{"formula": "C2Nb2Zr", "sg": "Immm", "xc": "r²SCAN", "largest phonon frequency in the Brillouin zone [1/cm]": 663, "arithmetic mean of the phonon frequencies [1/cm]": 359, "Debye temperature from the mean phonon frequency [K]": 689, "largest gap in the vibrational density of states (VDOS) [1/cm]": 268, "zero-point energy [meV/atom]": 66.8, "isochoric specific heat capacity (298 K) [J/(g K)]": 0.316}
{"formula": "Ti2CdC", "sg": "P63/mmc", "xc": "r²SCAN", "largest phonon frequency in the Brillouin zone [1/cm]": 662, "arithmetic mean of the phonon frequencies [1/cm]": 305, "Debye temperature from the mean phonon frequency [K]": 585, "largest gap in the vibrational density of states (VDOS) [1/cm]": 172, "zero-point energy [meV/atom]": 56.7, "isochoric specific heat capacity (298 K) [J/(g K)]": 0.367}
{"formula": "F2GeO", "sg": "Pnna", "xc": "r²SCAN+rVV10", "largest phonon frequency in the Brillouin zone [1/cm]": 916, "arithmetic mean of the phonon frequencies [1/cm]": 361, "Debye temperature from the mean phonon frequency [K]": 693, "largest gap in the vibrational density of states (VDOS) [1/cm]": 182, "zero-point energy [meV/atom]": 67.2, "isochoric specific heat capacity (298 K) [J/(g K)]": 0.591}
{"formula": "O6RuTeZn", "sg": "P42nm", "xc": "r²SCAN", "largest phonon frequency in the Brillouin zone [1/cm]": 762, "arithmetic mean of the phonon frequencies [1/cm]": 384, "Debye temperature from the mean phonon frequency [K]": 738, "largest gap in the vibrational density of states (VDOS) [1/cm]": 44, "zero-point energy [meV/atom]": 71.5, "isochoric specific heat capacity (298 K) [J/(g K)]": 0.426}
{"formula": "Ga2LaPd2", "sg": "P4/nmm", "xc": "r²SCAN", "largest phonon frequency in the Brillouin zone [1/cm]": 216, "arithmetic mean of the phonon frequencies [1/cm]": 122, "Debye temperature from the mean phonon frequency [K]": 234, "largest gap in the vibrational density of states (VDOS) [1/cm]": 0, "zero-point energy [meV/atom]": 22.6, "isochoric specific heat capacity (298 K) [J/(g K)]": 0.245, "experiment": "Ga2LaPd2 (Cmme): Debye temperature 174 K (calorimetric, T^3 term of the low-temperature heat capacity)"}
{"formula": "Ba3LaS6Y", "sg": "R-3c", "xc": "r²SCAN+rVV10", "largest phonon frequency in the Brillouin zone [1/cm]": 316, "highest LO phonon frequency at Γ [1/cm]": 316, "arithmetic mean of the phonon frequencies [1/cm]": 159, "Debye temperature from the mean phonon frequency [K]": 304, "largest gap in the vibrational density of states (VDOS) [1/cm]": 0, "zero-point energy [meV/atom]": 29.5}
{"formula": "ordered Sc0.5Al0.5N", "sg": "Pmc21", "xc": "r²SCAN", "largest phonon frequency in the Brillouin zone [1/cm]": 862, "highest LO phonon frequency at Γ [1/cm]": 862, "arithmetic mean of the phonon frequencies [1/cm]": 449, "Debye temperature from the mean phonon frequency [K]": 861, "largest gap in the vibrational density of states (VDOS) [1/cm]": 0, "zero-point energy [meV/atom]": 83.5}
{"formula": "BeH4O4P2", "sg": "P41212", "xc": "r²SCAN+rVV10", "largest phonon frequency in the Brillouin zone [1/cm]": 2483}
{"formula": "Cl2Li5N", "sg": "R-3m", "xc": "r²SCAN", "largest phonon frequency in the Brillouin zone [1/cm]": 712, "highest LO phonon frequency at Γ [1/cm]": 712, "arithmetic mean of the phonon frequencies [1/cm]": 308, "Debye temperature from the mean phonon frequency [K]": 592, "largest gap in the vibrational density of states (VDOS) [1/cm]": 0, "zero-point energy [meV/atom]": 57.4}
{"formula": "Y(SeO3)2", "sg": "P21/c", "xc": "r²SCAN", "remark": "may be too low, without LO-TO splitting", "largest phonon frequency in the Brillouin zone [1/cm]": 845}
{"formula": "AsBaGaO", "sg": "P63mc", "xc": "r²SCAN", "largest phonon frequency in the Brillouin zone [1/cm]": 637, "arithmetic mean of the phonon frequencies [1/cm]": 201, "Debye temperature from the mean phonon frequency [K]": 385, "largest gap in the vibrational density of states (VDOS) [1/cm]": 170, "zero-point energy [meV/atom]": 37.3, "isochoric specific heat capacity (298 K) [J/(g K)]": 0.303}
{"formula": "B2Rh2Sr", "sg": "Fddd", "xc": "r²SCAN", "remark": "may be too low, without LO-TO splitting", "largest phonon frequency in the Brillouin zone [1/cm]": 740}
{"formula": "KLaO2", "sg": "R-3m", "xc": "r²SCAN", "largest phonon frequency in the Brillouin zone [1/cm]": 490, "highest LO phonon frequency at Γ [1/cm]": 490, "arithmetic mean of the phonon frequencies [1/cm]": 215, "Debye temperature from the mean phonon frequency [K]": 412, "largest gap in the vibrational density of states (VDOS) [1/cm]": 0, "zero-point energy [meV/atom]": 40.0}
{"formula": "monoclinic O4PSm", "xc": "r²SCAN", "largest phonon frequency in the Brillouin zone [1/cm]": 1181, "highest LO phonon frequency at Γ [1/cm]": 1181, "arithmetic mean of the phonon frequencies [1/cm]": 473, "Debye temperature from the mean phonon frequency [K]": 907, "largest gap in the vibrational density of states (VDOS) [1/cm]": 302, "zero-point energy [meV/atom]": 87.9}
{"formula": "Al2SnTe", "sg": "I-42d", "xc": "r²SCAN+rVV10", "largest phonon frequency in the Brillouin zone [1/cm]": 352, "highest LO phonon frequency at Γ [1/cm]": 351, "arithmetic mean of the phonon frequencies [1/cm]": 183, "Debye temperature from the mean phonon frequency [K]": 351, "largest gap in the vibrational density of states (VDOS) [1/cm]": 79, "zero-point energy [meV/atom]": 34.1}
{"formula": "O8P2SrZr", "sg": "P-1", "xc": "r²SCAN", "largest phonon frequency in the Brillouin zone [1/cm]": 1217, "highest LO phonon frequency at Γ [1/cm]": 1217, "arithmetic mean of the phonon frequencies [1/cm]": 474, "Debye temperature from the mean phonon frequency [K]": 910, "largest gap in the vibrational density of states (VDOS) [1/cm]": 235, "zero-point energy [meV/atom]": 88.2}